RaZr4S8 (space group R-3m) by DFT (r2SCAN) -> volume per atom 28 A^3/atom
Pt2GaAl3 (space group Immm) by r2SCAN+rVV10 -> volume per atom 17 A^3/atom
LaThZn₂ (space group P4/mmm) by DFT (r2SCAN) -> volume per atom 25 A^3/atom
BaPdHfS₃ (space group Ama2) by DFT (r2SCAN) -> volume per atom 22 A^3/atom
LuTl₃ (space group Pm3̄m) by DFT (r2SCAN) -> volume per atom 26 A^3/atom [measured: volume = 24.94 Å³/atom (diffraction)]
Zr(OH)₂F₂·5H₂O (space group P2/c) by r2SCAN+rVV10 -> volume per atom 8 A^3/atom
K₂NiB₂S₅ (space group P2/c) by DFT (r2SCAN) -> volume per atom 25 A^3/atom
Rb₃BN₂ (space group C2/c) by DFT (r2SCAN) -> volume per atom 22 A^3/atom